DFT results

crystal  space group  theory  result  experimental value
scheelite-type rubidium metaperiodate  -  GGA-PBE  mean atomic volume 20.7 Å³/atom  volume = 19.04 Å³/atom (diffraction)
BeSiO3  No. 72  r²SCAN  density 2.47 g/cm³; cohesive energy of the solid 6.34 eV per atom  -
SiHS  No. 43  r²SCAN  mean atomic volume 19.3 Å³/atom  -
VNaO2  No. 156  r²SCAN  mean atomic volume 10.4 Å³/atom  -
Ba2AsF  No. 129  r2SCAN+rVV10  density 5.22 g/cm³; cohesive energy of the solid 4.48 eV per atom  -
Ca2PbHfO6  P21/c  r2SCAN+rVV10  formation energy -2.85 eV per atom  -
FeCrO3  R-3  GGA-PBE  density 5.17 g/cm³; formation energy with respect to competing phases 11 meV/atom; cohesive energy of the solid 5.30 eV per atom  FeCrO3 (R-3c): density = 5 g/cm³
BeCo2Re2Si  No. 12  r²SCAN  bulk modulus K 318 GPa  -
WFe2O6  No. 98  GGA-PBE  formation energy -1.56 eV per atom  -
Mn5As2O12  No. 148  r²SCAN  total magnetic moment per atom 0.00 μB per atom  -
KB2H7  C2  r²SCAN  electronic dielectric permittivity εel (r2SCAN meta-GGA) 2.21  -
CeNi4Al  Cmmm  r²SCAN  density 7.92 g/cm³; formation energy with respect to competing phases -14 meV/atom; cohesive energy of the solid 4.82 eV per atom; N(EF) 1.00 per eV per atom  -
BaRa2TeO6  No. 12  r²SCAN  density 7.66 g/cm³; cohesive energy of the solid 4.86 eV per atom  -
Ca2CdCl6  C2/c  r2SCAN+rVV10  mean atomic volume 25.3 Å³/atom  -
Co3La2Ba3Te4  No. 166  r²SCAN  formation energy -1.30 eV per atom  -
PtBa3  No. 148  HSE  density 4.78 g/cm³  -
IrSBr  No. 148  r2SCAN+rVV10  mean atomic volume 19.9 Å³/atom  -
NiK2C2  No. 164  r²SCAN  calculated minimum direct energy gap 0.40 eV  -
SiBrF3  No. 160  rev-vdW-DF2  mean atomic volume 23.0 Å³/atom  -
Mn2GeAs3  No. 9  r²SCAN  total magnetic moment per atom 1.50 μB per atom  -
Ag2HgSnS4  I-4  r2SCAN+rVV10  modulus of elasticity in shear 11.5 GPa; Young modulus 32.3 GPa  -
NbTlF6  No. 148  r²SCAN  calculated band gap Eg 4.52 eV  -
CdLiI3  No. 164  r2SCAN with spin-orbit coupling  spin splitting at the top of the valence band with the r2SCAN meta-GGA 0.000 meV; Rashba parameter at the VBM (r2SCAN) 0.00 eV Å; CB-edge spin splitting Δc from r2SCAN 0.000 meV; αR (CBM, r2SCAN) 0.00 eV Å; valley splitting energy at the top of the valence band with the r2SCAN meta-GGA 0.000 meV  -
lanthanum vanadium trioxide (LaVO3)  No. 167  GGA-PBEsol  density 6.85 g/cm³; N(EF) 0.51 per eV per atom  -